When Al7Ca3Zn4 (C2/m) is calculated with DFT-r2SCAN, the absorption of a small sphere in water (400 to 700 nm) is 12 μm²/μm³ and the absorption of a small sphere in water (700 to 1350 nm) is 4.3 μm²/μm³. We ran DFT-r2SCAN on Al2C3V5 (R-3m) and found that its mean Bader charge (V) is 1.14 e, its mean Bader charge (Al) is -0.26 e and its mean Bader charge (C) is -1.72 e. We ran r2SCAN+U on Tutton salt Rb2Ni(SeO4)2·6H2O and found that its mean Bader basin volume (Rb) is 27.3 Å³, its mean Bader basin volume (Ni) is 9.0 Å³, its mean Bader basin volume (H) is 1.7 Å³, its mean Bader basin volume (Se) is 8.7 Å³ and its mean Bader basin volume (O) is 17.9 Å³. When yttrium oxycyanamide (P-3m1) is calculated with DFT-r2SCAN, the electron mass (in the ab plane) is 0.66 m_e and the electron mass (along c) is 1.6 m_e. When Pd2S3Sn (P-3m1) is calculated with DFT-r2SCAN, the volume is 19.4 Å³ per atom. Experiment gives Ru2SiTi (Fm-3m) a band gap of 0.24 eV (polycrystal). When L21 Ru2SiTi is calculated with DFT-HSE06, the theoretical band gap is 0.73 eV. We ran DFT-r2SCAN on CSc2Y2 (P-3m1) and found that its resistivity times mean free path along worst axis is 169 ×10⁻¹⁶ Ω m². When Bi2(SO4)3 (C2/c) is calculated with DFT-r2SCAN, the field gradient Vzz (Bi) is 12.5 ×10²¹ V/m², the field gradient's asymmetry (Bi) is 0.13, the quadrupole coupling size (Bi) is 127 MHz and the highest NQR line (Bi) is 21.2 MHz. When F4FeZn (Cmmm) is calculated with DFT-HSE06, the theoretical least direct gap is 3.19 eV. When C2InTeTi4 (P-6m2) is calculated with DFT-r2SCAN, the volume is 15.1 Å³ per atom. When Cu2F9K3Li (P-3m1) is calculated with r2SCAN shifted to the HSE06 gap, the refractive index at long wavelengths is 2.33, the electronic permittivity is 5.42, the birefringence at long wavelengths is 1.436, the birefringence at 589 nm is 2.490, the onset of direct absorption at 1 per μm is 1.11 eV and the theoretical onset above band gap is 0.08 eV. We ran DFT-HSE06 on Br5Cu2Li2 (P-1) and found that its theoretical least direct gap is 0.75 eV.